DFT results

formula & symmetry & system & method & remark & result & expt. \\
\hline
Ba2RuSnO6 & P4/mmm & - & PBE & - & density 6.963 g/cm³; mean distance to the nearest neighbour 2.217 Å; lattice constant a 5.858 Å; lattice constant c 4.104 Å; mean distance from the Ru site to its 6 nearest neighbours 2.042 Å & - \\
pyrite-type iridium ditelluride & - & uniaxial strain ε = -1.5% along [111] & PET-MAD-S 1.6 (machine-learned potential) & - & volume 23.0 Å³ per atom & unstrained IrTe2 (C2): volume = 23.77 Å³/atom (100 K, diffraction) \\
trigonal Ni2NBr & P3m1 & - & LDA & - & energy of formation 0.02 eV per atom & - \\
monoclinic ordered In0.5Ga1.5O3 & Cm & - & PBEsol & - & volume 11.7 Å³ per atom & - \\
cubic calcium titanium trioxide & - & - & PBE & - & volume 11.7 Å³ per atom & CaTiO3 (Pnma): volume = 11.17 Å³/atom (diffraction) \\
orthorhombic AuTe2I & Pmma & -3% (010) biaxial strain & PBEsol & - & energy relative to the unstrained cell 11.00 meV/atom; mean in-plane stress, positive in tension -2.034 GPa & - \\
KMo2S6 & Fd-3m & - & PW91 & doubtful: it includes the strain energy of another functional's geometry & energy of formation -0.39 eV per atom & - \\
tetragonal ordered Hg0.5Zn0.5Te & P-4m2 & uniaxial strain ε = -3% along [001] & Stillinger-Weber (force field) & - & volume 30.6 Å³ per atom & - \\
hexagonal trilithium phosphide & P63/mmc & - & PET-OMat-S+D3(BJ) (machine-learned potential) & - & volume 13.4 Å³ per atom & volume = 14.63 Å³/atom (167 K, diffraction) \\
cubic tungstia & - & -1% (001) biaxial strain & HSE06 & - & calculated band gap 1.61 eV & unstrained WO3 (P21/c): band gap = 2.7 eV \\
tetragonal InBN2 & P-4m2 & uniaxial strain ε = +1.5% along [110] & LDA & without LO-TO splitting & top optical phonon 891 cm⁻¹ & - \\
orthorhombic Sr2ZnP2 & Ibam & - & mBJ & - & hole mass (harmonic mean over directions) 0.512 m_e & - \\
1T-VTe2 & P-3m1 & - & r2SCAN & - & density of states at the Fermi level 0.643 states/eV per atom; mean Fermi velocity 2.552 10⁵ m/s; spin polarisation near the Fermi level 74.04 %; largest spin moment on one atom 1.458 μB & - \\
tetragonal CrVO4 (chromium(III) vanadate) & I41md & shear strain of +0.75% between the [100] and [001] directions & SevenNet-0 (machine-learned potential) & - & energy relative to the unstrained cell -0.911 meV/atom; shear stress -0.045 GPa & - \\
tetragonal Hf2ZrTiO8 & I-4 & +2.4% equibiaxial strain in (100), other strain components zero & PBEsol & doubtful & mean electron mass 2.78 electron masses & - \\
SiC7 & P-43m & +2% biaxial strain in the (001) plane, other dimensions held & GW (G0W0 from PBE) & - & calculated smallest direct gap 3.646 eV & - \\